Calculated properties

hybrid DFT (HSE06) run on orthorhombic BaSr3SeTe3 (Amm2), (010) in-plane biaxial strain of +2% finished: lattice constant a = 4.809 Å, lattice constant b = 13.32 Å, lattice constant c = 9.635 Å, density = 4.637 g/cm³, mean distance to the nearest neighbour = 3.299 Å, shortest distance from Ba to its first shell of neighbours = 3.386 Å
rev-vdW-DF2 run on orthorhombic Ge2S3 (Pnma) finished: formation energy = -0.36 eV per atom
MS2 run on trigonal Cs6OSe2 (P-3m1), lattice fixed to that of Rb6OSe2 finished: mean electron effective mass = 0.67 electron masses
DFT (PBEsol) run on triclinic Lu2ScCuO6 (P-1) finished: calculated band gap = 0.56 eV
DFT (PBEsol) run on trigonal ScInSi2 (P-3m1) (remark: without LO-TO splitting) finished: highest zone-center phonon frequency = 365 cm⁻¹
DFT (PBEsol) run on Y3Cu2Au (P4/mmm) finished: density = 7.826 g/cm³, mean distance to the nearest neighbour = 2.994 Å, lattice constant a = 3.473 Å, lattice constant c = 10.39 Å, mean distance from the Cu site to its 8 nearest neighbours = 2.985 Å
SG4 run on palmierite-type Ba3Nb2O8 finished: volume = 17.0 Å³ per atom [measured: volume = 17.29 Å³/atom (diffraction)]
EAM (force field) run on tetragonal TiFePt2 (I4/mmm) (remark: without LO-TO splitting) finished: highest zone-center phonon frequency = 275 cm⁻¹
DFT (PBEsol) run on tetragonal FeCo2Ge (P4/mmm), (001) in-plane biaxial strain of +0.8% finished: net magnetic moment = 1.32 μB per atom [measured: unstrained FeCo2Ge (Fm-3m): saturation moment per atom = 1.525 μB (polycrystal, magnetometry)]
r²SCAN0 run on trigonal zirconium molybdate (ZrMo2O8) (P-3m1), at a pressure of 3 GPa finished: calculated smallest direct gap = 5.585 eV
SevenNet-l3i5 (machine-learned potential) run on tetragonal MnCoGe (I4mm) (remark: doubtful: it relaxed to a cell whose proportions differ from the given one's by over 8%) finished: elastic constant C44 = 82.88 GPa, Poisson's ratio (Hill average) = 0.335, longitudinal speed of sound in a polycrystal = 4.734 km/s, transverse speed of sound in a polycrystal = 2.360 km/s, elastic Debye temperature = 338.9 K
rVV10 run on rhombohedral Ta4MoSSe9 (R3m), (0001) in-plane biaxial strain of +2.4% finished: calculated band gap = 0.00 eV